Rb2SnH6 (#164)
functional: DFT (r2SCAN)
computed smallest direct gap: 1.798 eV

LiCa2SbO (#123)
functional: hybrid DFT (HSE06)
computed smallest direct gap: 0.968 eV

zinc hexafluorozirconate (#148), +0.8% uniaxial deformation along [0001]
functional: hybrid DFT (HSE06)
computed smallest direct gap: 8.776 eV

FrBe2BO3F2 (#155), (0001) biaxial strain, ε∥ = +2%, ε⊥ = 0
functional: DFT (LDA)
computed smallest direct gap: 5.209 eV

Na2MgZrSe4 (#10), +1% equibiaxial strain in (010)
functional: hybrid DFT (HSE06)
computed smallest direct gap: 1.456 eV

ZnGa2SiN4 (I-42m), on the lattice of ZnGa2GeN4
functional: evGW0@PBEsol
computed smallest direct gap: 3.802 eV

AuCuF6 (#148), sheared by +4.5% between the [0001] and [11-20] axes
functional: r2SCAN+SOC
remark: doubtful: the gap is so narrow that the bands may be crossed or inverted
computed smallest direct gap: 0.339 eV

33R-silicon carbide (#160), (11-20) biaxial strain, ε∥ = +1%, ε⊥ = 0
functional: DD-r2SCANH
computed smallest direct gap: 4.362 eV
measured: unstrained SiC (3C, F-43m): smallest direct gap = 5.8 eV (X5v-X1c critical point transition, assigned with band calculation, reflectivity)

InGaBi2S2 (#8), sheared by +2.25% between the [001] and [010] axes
functional: HSE06+D3(BJ)
computed smallest direct gap: 0.751 eV
energy relative to the unstrained cell: 0.909 meV/atom
shear stress: 0.485 GPa

NaK2OCl (P4/mbm)
functional: DFT (PBEsol)
computed smallest direct gap: 1.368 eV

K5AuBr4 (#12)
functional: evGW@r2SCAN
computed smallest direct gap: 6.535 eV

Pb3MoO6 (R-3), on the lattice of Ca3MoO6
functional: hybrid DFT (HSE06)
computed smallest direct gap: 1.904 eV

HfTiN2O (#107)
functional: DFT (PBEsol)
computed smallest direct gap: 1.350 eV

Al4P3As (#121), +1.2% uniaxial deformation along [001]
functional: DD-r2SCANH
computed smallest direct gap: 2.453 eV

In3AlP3As (#160)
functional: hybrid DFT (HSE06)
computed smallest direct gap: 1.332 eV

InAl4N5 (#166), +1.6% equibiaxial strain in (0001)
functional: hybrid DFT (HSE06)
computed smallest direct gap: 4.362 eV
measured: Al0.8In0.2N (alloy, P63mc): band gap = 4.24 eV (film, along c, 300 K, spectroscopic ellipsometry)

ZnAl6SiN8 (#111)
functional: hybrid DFT (HSE06)
computed smallest direct gap: 4.021 eV

CdHfN2 (R-3m), +1.6% biaxial strain in the (0001) plane, other dimensions held
functional: DFT (LDA)
computed smallest direct gap: 2.362 eV

ZnIn2Se4 (P-42m), -2% biaxial strain in the (001) plane
functional: optB88-vdW+U
computed smallest direct gap: 0.860 eV
measured: unstrained ZnIn2Se4 (alloy, I-42m): smallest direct gap = 1.82 eV

In3Ga2N5 (#160)
functional: hybrid DFT (HSE06)
computed smallest direct gap: 0.992 eV
hole mass (harmonic mean over directions): 0.291 m_e

aluminum monoxycarbide (#122)
functional: B3LYP
computed smallest direct gap: 3.914 eV

CdBe3S3Se (#25), +3% strain along [100], no Poisson relaxation
functional: TASK
computed smallest direct gap: 3.876 eV

BaTa2O6 (P4/mmm)
functional: hybrid DFT (HSE06)
computed smallest direct gap: 3.965 eV
measured: BaTa2O6 (tetragonal, P4/mbm): band gap = 3.8 eV

CaPb4Se3S2 (#8)
functional: hybrid DFT (HSE06)
computed smallest direct gap: 1.520 eV